Calculated properties

[GGA-PBEsol] zirconium orthogermanate (ZrGeO₄) (space group Cmmm), +3% uniaxial strain along [100], other dimensions held (remark: doubtful): average ε_∞ = 5.053, long-wavelength refractive index n_∞ averaged over polarisation directions = 2.248
[PBE+D3(BJ)] MgZnF₄ (space group Cmmm): average ε_∞ = 2.241
[GGA-PBEsol] SrMg2N2 (space group P-3m1), -3.6% biaxial strain in the (0001) plane: average ε_∞ = 6.240, long-wavelength refractive index n_∞ averaged over polarisation directions = 2.498
[PBE+D3(BJ)] WMoSe₄ (space group P-6m2), +0.75% biaxial strain in the (0001) plane (remark: doubtful): average ε_∞ = 13.79, long-wavelength refractive index n_∞ averaged over polarisation directions = 3.713
[GGA-PBEsol] vacancy-ordered layered perovskite caesium bismuth bromide, +3% uniaxial strain along [1-100]: average ε_∞ = 4.133, long-wavelength refractive index n_∞ averaged over polarisation directions = 2.033
[DFT-LDA] ScAlN2 (space group P4/mmm), +1% biaxial strain in the (110) plane (remark: doubtful): average ε_∞ = 9.890
[GGA-PBE] B2 rubidium chloride, +1% biaxial strain in the (110) plane, other dimensions held: average ε_∞ = 2.671; vs expt.: unstrained RbCl (rock-salt, Fm-3m): electronic permittivity 2.18 (300 K)
[GGA-PBE] Cu₃TeS₃Cl (space group R3m) (remark: doubtful): average ε_∞ = 10.28, long-wavelength refractive index n_∞ averaged over polarisation directions = 3.207
[DFT-LDA] CsBa₂PI₂ (space group P-6m2) (remark: doubtful: differences from other cells or methods may come from unequal k-meshes, smearings or other settings): average ε_∞ = 5.507, long-wavelength refractive index n_∞ averaged over polarisation directions = 2.347
[GGA-PBE] zinc-blende boron monophosphide (space group F-43m): average ε_∞ = 9.191, long-wavelength refractive index n_∞ averaged over polarisation directions = 3.032, birefringence n_∥ − n_⊥ relative to the optic axis = 0.000; vs expt.: electronic permittivity 8.2 (zinc-blende), refractive index 3.1 (at 589 nm)
[GGA-PBE] galena (PbS) (space group Fm-3m), +4.5% uniaxial strain along [110], other dimensions held (remark: doubtful): average ε_∞ = 14.83, long-wavelength refractive index n_∞ averaged over polarisation directions = 3.851; vs expt.: unstrained PbS (Fm-3m): refractive index 3.9 (at 589 nm); unstrained PbS (NaCl type, Fm-3m): electronic permittivity 17.2 (300 K)
[PBE+D3(BJ)] Hf₄S₇Se (space group P3m1) (remark: doubtful): average ε_∞ = 9.495, long-wavelength refractive index n_∞ averaged over polarisation directions = 3.081
[GGA-PBEsol] cubic SrTiO3 (space group Pm-3m), at 6 GPa: average ε_∞ = 6.329; vs expt.: SrTiO3 (cubic perovskite, Pm-3m) at ambient pressure: electronic permittivity 5.1 (single crystal, ellipsometry)
[GGA-PBEsol] titanium orthosilicate (TiSiO₄) (space group Cmmm), +3% uniaxial strain along [001] (remark: doubtful): average ε_∞ = 5.757
[GGA-PBE] BCT-zinc(II) oxide (remark: doubtful): average ε_∞ = 5.167; vs expt.: ZnO (wurtzite, P63mc): electronic permittivity 3.75
[PBE+D3(BJ)] NaLiClBr (space group R3m): average ε_∞ = 2.902, long-wavelength refractive index n_∞ averaged over polarisation directions = 1.704, birefringence n_∥ − n_⊥ relative to the optic axis = -0.009